DFT (LDA) predicts that a (001)-oriented AuAg3 surface (No. 12) (4.9 Å film) has a density of states within about 0.2 eV of the Fermi level of 0.315 states/eV per atom.
DFT-PBEsol gives the In_Te[0] defect in indium(II) telluride (No. 225) (32-atom cell, In-rich) a formation energy of 0.15 eV.
DFT-PBE predicts that a (010)-oriented CsRbLu2Se4 surface (No. 12) (6.3 Å film) has an ionization potential of 3.91 eV.
Stillinger-Weber (force field) predicts that Zn6Se3Te2S (P1) has a shear modulus (Hill average) of 19.19 GPa, a Young's modulus (Hill average) of 53.40 GPa, a highest zone-centre vibration of the computed cell of 389.7 cm⁻¹, an energy of mixing from Zn2SeTe and Zn2SeS in the P2 structure of 8.339 meV/atom, a Poisson's ratio (Hill average) of 0.391 and a longitudinal speed of sound in a polycrystal of 4.411 km/s.
hybrid DFT (HSE06) predicts that a sheet of ScSb3Se2Te4 has a theoretical widest gap near the Fermi level of 1.234 eV and a theoretical gap between filled and empty levels of 1.234 eV.
DFT (r2SCAN) gives the (001) surface of stishovite (SiO2) (P42/mnm) (12.1 Å film) a theoretical smallest direct gap of 3.321 eV. When bulk SiO2 (P42/mnm) is measured, the optical gap is 8.75 eV (single crystal, 290 K, optical absorption threshold).
WC gives a (0001)-oriented alpha-quartz germanium(IV) oxide surface (No. 152) (9.4 Å film) an electron affinity of 5.45 eV.
DFT (LDA) gives Si3GeO8 (P3m1) a volume of 17.6 Å³ per atom.
PBE+D3(BJ) gives P substituting for S (next to 3 Ta) in TaWS2Se2 (P3m1) (1 in 8) a lattice constant a of 3.292 Å, a lattice constant c of 12.34 Å, a mean distance from the doped site to its 3 nearest neighbours of 2.439 Å and a change in volume per atom of -0.028 %.
rev-vdW-DF2 gives a (110)-oriented titanium surface (No. 225) (7.2 Å film) (remark: doubtful: it includes the strain energy of another functional's geometry) a surface energy of 2.07 J/m². Experiment gives Ti (phase not stated) a mean surface energy of 1.7 J/m² (high temperature, printed temperature unit doubtful).
DFT (LDA) predicts that a (100)-oriented Pb2SnTiO6 surface (No. 87) (11.4 Å film) (remark: doubtful: it includes the strain energy of another functional's geometry) has a surface energy of 1.15 J/m².
DFT-PBEsol gives the (100) surface of Pd3Cu (I4/mmm) (3.8 Å film) a surface energy of 1.92 J/m².
DFT-PBEsol predicts that the Va_Te[0] defect (site 4 of 5) in Hg3Zn3SeTe5 (No. 156) (36-atom cell, from the pure elements) has a formation energy of 1.65 eV.
DFT-PBEsol predicts that a (010)-oriented Mo3WSi8 surface (No. 71) (3.9 Å film) has a density of states within about 0.2 eV of the Fermi level of 1.164 states/eV per atom.
rev-vdW-DF2 gives the Va_N[0] defect in rhenium nitride tetrachloride (No. 79) (24-atom cell) a largest spin moment on one atom of 0.958 μB.
DFT-PBEsol gives CaCdBi4O12 (No. 6) a formation energy of -1.07 eV per atom.
DFT-PBE predicts that HfTaSi (Fmmm) (remark: without LO-TO splitting) has a highest zone-center phonon frequency of 382 cm⁻¹.
DFT-PBEsol predicts that the B_Si defect in hafnium(IV) silicate (No. 216) (1 in 4) has a lattice constant a of 8.139 Å, a mean distance from the doped site to its 4 nearest neighbours of 1.461 Å and a change in volume per atom of -3.857 %.
WC predicts that Th2Zn (I4/mcm) has a density of states within about 0.4 eV of the Fermi level of 1.159 states/eV per atom.
PW91 gives InGa3PSb3 (No. 160) a density of states within about 0.4 eV of the Fermi level of 0.059 states/eV per atom.
DFT (LDA) gives NiCuIn2 (No. 123) a density of states within about 0.4 eV of the Fermi level of 0.330 states/eV per atom.
rVV10 gives In3GaSe6 (R3) (remark: doubtful: it includes the strain energy of another functional's geometry) a formation energy of -0.42 eV per atom.
DFT-PBEsol gives Hf2GeN2O3 (No. 36) a volume of 13.1 Å³ per atom.
DFT-PBEsol predicts that the O_P defect in orthorhombic zirconium ruthenium phosphide (25% O) has a density of states within about 0.4 eV of the Fermi level of 0.631 states/eV per atom.